{"compound": "PdAuSn₄Sb₄", "space_group": "C222, #21", "method": "MACE-MPA-0 (machine-learned potential)", "remark": "without LO-TO splitting", "highest Γ-point phonon frequency [cm⁻¹]": 118}
{"compound": "WC-type VC", "system": "-2% biaxial strain in the (0001) plane", "method": "WC", "remark": "without LO-TO splitting", "highest Γ-point phonon frequency [cm⁻¹]": 581}
{"compound": "TaC", "space_group": "F4̄3m, #216", "method": "LAK", "remark": "without LO-TO splitting", "highest Γ-point phonon frequency [cm⁻¹]": 615}
{"compound": "InAl₃O₆", "space_group": "R3, #146", "method": "DFT-PBE", "remark": "without LO-TO splitting", "highest Γ-point phonon frequency [cm⁻¹]": 685}
{"compound": "MgZnO₂", "space_group": "P4/mmm, #123", "system": "+3% biaxial strain in the (001) plane", "method": "rigid-ion Morse (force field)", "remark": "without LO-TO splitting", "highest Γ-point phonon frequency [cm⁻¹]": 663}
{"compound": "Ga₄AlSbAs₄", "space_group": "R3m, #160", "method": "GFN1-xTB (tight binding)", "remark": "without LO-TO splitting", "highest Γ-point phonon frequency [cm⁻¹]": 323}
{"compound": "HgZnSeTe", "space_group": "P3m1, #156", "method": "Stillinger-Weber (force field)", "remark": "without LO-TO splitting", "highest Γ-point phonon frequency [cm⁻¹]": 306}
{"compound": "SiGe", "space_group": "Ama2, #40", "system": "+3% shear strain between [001] and [010]", "experiment": "Si0.5Ge0.5 (diamond-type random alloy, Fd-3m): highest zone-centre phonon 490 cm⁻¹ (film, 300 K, Raman scattering)", "method": "Tersoff (force field)", "remark": "without LO-TO splitting", "highest Γ-point phonon frequency [cm⁻¹]": 502}
{"compound": "TiBi2AlO6", "space_group": "R3", "method": "MACE-MPA-0 (machine-learned potential)", "remark": "without LO-TO splitting", "highest Γ-point phonon frequency [cm⁻¹]": 594}
{"compound": "InB₃P₄", "space_group": "P4̄3m, #215", "method": "revTPSS", "remark": "without LO-TO splitting", "highest Γ-point phonon frequency [cm⁻¹]": 641}
{"compound": "GeSi2O6", "space_group": "C2", "system": "+3% shear strain between [010] and [100]", "method": "PET-OMat-S (machine-learned potential)", "remark": "without LO-TO splitting", "highest Γ-point phonon frequency [cm⁻¹]": 1093}
{"compound": "MgSc₂C₂", "space_group": "P6̄m2, #187", "system": "-0.5% biaxial strain in the (0001) plane", "method": "DFT-PBE", "remark": "without LO-TO splitting", "highest Γ-point phonon frequency [cm⁻¹]": 590}